Simulation summary

When rhombohedral SnGe$_{5}$Si$_{2}$ (R3m) (P = 1.5 GPa) is calculated with GFN1-xTB (tight binding), the volume per atom is 24.1 Å^3/atom.

When SiGe (P-6m2) (-1.6% uniaxial strain along [11-20]) is calculated with PET-OMat-S (machine-learned potential), the volume per atom is 21.8 Å^3/atom.

We ran r2SCAN meta-GGA on tetragonal LuS$_{2}$ (lutetium sulfide) (P4/nmm) and found that its volume per atom is 18.7 Å^3/atom.

We ran PBE+D3(BJ) on Au (Im-3m) and found that its volume per atom is 17.5 Å^3/atom. Experimentally, Au (Fm-3m) has a volume of 16.96 Å³/atom (diffraction).

When rhombohedral ZnGeTi$_{2}$O$_{6}$ (R3) (-1% (0001) biaxial strain) is calculated with GGA-PBE, the volume per atom is 11.3 Å^3/atom.

When tetragonal intermetallic RbLiAu$_{2}$ (P4/mmm) (P = 2 GPa) is calculated with PET-MAD-S 1.6 (machine-learned potential), the volume per atom is 21.7 Å^3/atom.

When orthorhombic MgZn$_{3}$O$_{4}$ (magnesium zinc oxide) (Amm2) ([010] axis strained uniaxially by -1.6%) is calculated with rigid-ion Morse (force field), the volume per atom is 11.7 Å^3/atom.

We ran PET-OMat-S (machine-learned potential) on rhombohedral intermetallic MnZn$_{3}$ (R$\bar{3}$m) (remark: not the ground state) and found that its volume per atom is 14.4 Å^3/atom. Experimentally, MnZn3 (Pm-3m) has a volume of 14.38 Å³/atom (diffraction).